C40 VSi2 (P6422) by rev-vdW-DF2 => lattice parameter a 4.559 Å, c-axis lattice parameter 6.357 Å; vs measured: a = 4.572 Å (hexagonal)
B2 YIr by revPBE => lattice parameter a 3.449 Å; vs measured: a = 3.4 Å
C15 NbCo₂ (Fd3̄m, no. 227) by r²SCAN+D4 => lattice parameter a 6.763 Å; vs measured: a = 6.76 Å (C15)
B1 SrSe by vdW-DF-cx => lattice parameter a 6.219 Å; vs measured: a = 6.23 Å (cF8)
monoclinic KAsSe₂ (Cc, no. 9) by PBE => lattice parameter a 7.935 Å, unit cell dimension b 11.228 Å, c-axis lattice parameter 12.886 Å, angle β between lattice vectors a and c 107.24 °
tetragonal In (I4/mmm, no. 139) by SCAN => lattice parameter a 3.157 Å, c-axis lattice parameter 5.231 Å; vs measured: a = 3.25, c = 4.95 Å (tetragonal)
half-Heusler HfPdSn by HSE06+D3 => lattice parameter a 6.234 Å; vs measured: a = 6.299 Å (diffraction)
tetragonal WSi₂ by MS2 => lattice parameter a 3.200 Å, c-axis lattice parameter 7.818 Å; vs measured: a = 3.21, c = 7.829 Å (tetragonal)
antifluorite Be2B (Fm-3m) by BEEF-vdW => lattice parameter a 4.567 Å; vs measured: a = 4.661 Å (fluorite type)
orthorhombic BiCu₃O₂(SeO₃)₂Cl (Pmmn, no. 59) by B3LYP => lattice parameter a 6.443 Å, unit cell dimension b 9.772 Å, c-axis lattice parameter 7.443 Å; vs measured: a = 6.354, b = 9.63, c = 7.22 Å (diffraction, on the paper's own axes)
monoclinic BiCdO₂Cl (P2₁/m, no. 11) by PBE => lattice parameter a 6.446 Å, unit cell dimension b 4.261 Å, c-axis lattice parameter 7.642 Å, angle β between lattice vectors a and c 94.34 °; vs measured: a = 7.588, b = 4.14, c = 6.059 Å (293 K, powder X-ray diffraction, on the paper's own axes)
orthorhombic NbNi₃ (Pmmn, no. 59) by HSE06+D3 => lattice parameter a 4.158 Å, unit cell dimension b 4.959 Å, c-axis lattice parameter 4.439 Å; vs measured: a = 4.25, b = 5.11, c = 4.54 Å (diffraction, on the paper's own axes)
rhombohedral TlBiS₂ (R3̄m, no. 166) by OFR2 => lattice parameter a 4.087 Å, c-axis lattice parameter 21.977 Å; vs measured: a = 4.104, c = 21.872 Å (295 K, diffraction)
orthorhombic Ni₃B (Pnma, no. 62) by PBE+D3 => lattice parameter a 5.134 Å, unit cell dimension b 6.566 Å, c-axis lattice parameter 4.348 Å; vs measured: a = 5.227, b = 6.613, c = 4.39 Å (powder XRD, on the paper's own axes)
monoclinic Zn₂MoO₄(TeO₃) (P2₁, no. 4) by vdW-DF2 => lattice parameter a 5.280 Å, unit cell dimension b 8.823 Å, c-axis lattice parameter 7.496 Å, angle β between lattice vectors a and c 100.21 °
demicheleite-(Cl) (BiSCl) by r²SCAN+D4 => lattice parameter a 7.832 Å, unit cell dimension b 3.994 Å, c-axis lattice parameter 10.006 Å; vs measured: a = 7.751, b = 3.995, c = 9.992 Å (diffraction, on the paper's own axes)
HgIn2S4 (Fd-3m) by optB88-vdW => lattice parameter a 11.032 Å; vs measured: a = 10.812 Å
rhombohedral Be₂SiO₄ (R3̄, no. 148) by PBE0 => lattice parameter a 12.456 Å, c-axis lattice parameter 8.234 Å; vs measured: a = 12.42, c = 8.24 Å (R-3)
D022 VPt₃ by PBE => lattice parameter a 3.887 Å, c-axis lattice parameter 7.922 Å; vs measured: a = 3.839, c = 7.796 Å (diffraction)
rock-salt SrO (Fm-3m) by HSEsol => lattice parameter a 5.103 Å; vs measured: a = 5.16 Å (rocksalt, 298 K)
CdSiP2 (I-42d) by OFR2 => lattice parameter a 5.666 Å, c-axis lattice parameter 10.479 Å; vs measured: a = 5.678, c = 10.423 Å (tetragonal)
L12 Mn₃Ir by MS2 => lattice parameter a 3.671 Å; vs measured: a = 3.77 Å
orthorhombic Bi₆Cu₃S₁₀I (Pnma, no. 62) by RPBE => lattice parameter a 18.164 Å, unit cell dimension b 4.084 Å, c-axis lattice parameter 28.095 Å; vs measured: a = 17.476, b = 4.008, c = 27.391 Å (296 K, diffraction, on the paper's own axes)
tetragonal RbPb₂Br₅ (I4/mcm, no. 140) by PBE0 => lattice parameter a 8.503 Å, c-axis lattice parameter 15.238 Å; vs measured: a = 8.43, c = 14.5 Å (K3_4)